First-principles data

compound; symmetry; system; experiment; functional; remark; result
GeGa2Se4; -; free-standing 2D crystal; -; HSE12s; doubtful: this k-mesh is coarse for a metal; work function Φ 5.35 eV
Mn4Rh4Ir3RuSi4; P-43m; -; -; SCAN+rVV10; -; calculated VBM–CBM gap 0.00 eV
tetradymite-type Bi2Se2Te; -; +3.6% uniaxial deformation along [0001]; -; HSEsol; -; "threshold energy for strong absorption (10 per micrometer) 1.826 eV; R(589 nm) 54.64 %; index of refraction n for 589 nm light 6.131; extinction coefficient at 589 nm 1.794; index of refraction n for 193 nm light 0.936; extinction coefficient at 193 nm 1.508"
CH4N2O; P-42_1m, No. 113; external pressure of 3 GPa; CH4N2O (P-421m) at ambient pressure: optical gap 6.18 eV (optical data); r²SCAN+rVV10; -; calculated VBM–CBM gap 5.64 eV
NaCoRhF6; P312, No. 149; -; -; DFT-r2SCAN; -; "maximum site-projected spin moment 2.758 μ_B; median optical transition energy 8.137 eV"
ordered Al2Te1.5Se1.5; Cm, No. 8; -; -; MACE-MPA-0 (machine-learned potential); -; lowest zone-center optical phonon frequency (negative if imaginary) 41.33 cm^-1
V5Tl; Cmmm, No. 65; -; -; DFT-PBEsol; -; V/N 14.3 A^3/atom
YGG (Y3Ga5O12); -; -; -; DFT (LDA); doubtful: it includes the strain energy of another functional's geometry; E_f -3.04 eV/atom
Ag7Cu; Fm-3m, No. 225; -; -; SG4; -; "VRH Poisson's ratio 0.342; polycrystalline longitudinal sound velocity 4.098 km/s; transverse elastic wave velocity in the polycrystal 2.009 km/s; Debye temperature ΘD from the average sound velocity 266.2 K"
URuGa; P-62m, No. 189; +1.5% uniaxial deformation along [0001]; -; DFT-r2SCAN; -; "density of states within about 0.2 eV of the Fermi energy 1.076 states/eV per atom; spin polarisation in the vicinity of the Fermi level 33.67 %; maximum site-projected spin moment 1.992 μ_B"
GaAl3BN5; R3m, No. 160; lattice fixed to that of InAl3BN5; -; TASK; -; harmonic mean of the directional hole effective masses 0.648 mₑ
Zn4SbP3Cl4; Cm; -; -; HSE06+D3(BJ); -; calculated lowest direct band-gap energy E_dir 1.451 eV
TaFe3; Fm-3m, No. 225; -; -; DFT-r2SCAN; -; bulk elastic modulus 179 GPa
CsBe4As3; P4/mmm, No. 123; +1.5% uniaxial deformation along [001]; -; GLLB-SC; -; harmonic mean of the directional hole effective masses 0.311 mₑ
ordered Ba1.5Sr0.5NiPO6; P-4m2, No. 115; -; -; r²SCAN+rVV10; -; net magnetic moment μ 0.30 μ_B/atom
Cu2GeSeS2; Cc, No. 9; -; -; PET-OMAD-S (machine-learned potential); -; E_f -0.32 eV/atom
SrFe2Se6; P-31m; -; -; DFT-PBEsol; doubtful: the cell's symmetry or starting geometry may have kept it from a lower structure; V/N 22.5 A^3/atom
Zn4AlGaO7; P6_3/mmc, No. 194; (0001) biaxial strain, ε∥ = +3%, ε⊥ = 0; -; DFT-PBEsol; -; "strain energy Es 21.79 meV per atom; mean in-plane stress σ∥ (positive = tensile) 10.21 GPa"
Co4NiVS8; R3m, No. 160; -; -; DFT-PBEsol; -; V/N 14.2 A^3/atom
Sc2CrPd9; P4/mmm, No. 123; -; -; PET-OMat-S (machine-learned potential); -; bulk elastic modulus 136 GPa
NbW2MoS8; Pmm2, No. 25; -; -; DFT-r2SCAN; doubtful: it includes the strain energy of another functional's geometry; E_f -0.99 eV/atom
In13C2; R-3m; -; -; PET-OMat-S (machine-learned potential); -; V/N 29.8 A^3/atom
Cu3Au-type PdCu3; -; -1.5% uniaxial deformation along [110]; -; DFT-r2SCAN; -; "density 9.973 g/cm³; mean NN distance 2.561 Å; shortest Pd–neighbor distance in the first coordination shell 2.561 Å; longest Pd bond length in the first coordination shell 2.603 Å; mean ε_trans 0.497 %"
Co3RuNi4Si4; Cm; -; -; DFT-r2SCAN; -; E_f -0.44 eV/atom
Cd6SSe2Te3; Pmm2, No. 25; -; -; DFT-HSE06; -; calculated lowest direct band-gap energy E_dir 1.419 eV
CeY2In3; P4/mmm; -; -; DFT-PBEsol; -; "transverse elastic wave velocity in the polycrystal 2.038 km/s; Debye temperature ΘD from the average sound velocity 229.6 K"
TiTa7; P4/mmm, No. 123; -; -; SevenNet-l3i5 (machine-learned potential); -; E_f 0.03 eV/atom
Te2SbAsCl2; Cm, No. 8; -; -; HSE06+D3(BJ); -; CBM effective mass 0.22 mₑ
Nb7Cu; I4/mmm; -; -; GFN1-xTB (tight binding); without LO-TO splitting; top zone-centre optical mode 169 cm^-1
RbY2TlSe4; P-6m2, No. 187; under biaxial strain of +1% in the (11-20) plane; -; LAK; -; harmonic mean of the directional hole effective masses 0.758 mₑ
ordered Ti2In0.5Ga0.5; C2/m, No. 12; -; -; DFT-r2SCAN; -; V/N 17.3 A^3/atom
Sr2LaTaO6; R-3, No. 148; lattice fixed to that of Ba2LaTaO6; -; DFT-r2SCAN; -; "stiffness matrix element C33 172.1 GPa; stiffness matrix element C44 46.53 GPa; VRH Poisson's ratio 0.280; polycrystalline longitudinal sound velocity 5.257 km/s; transverse elastic wave velocity in the polycrystal 2.906 km/s; Debye temperature ΘD from the average sound velocity 381.0 K"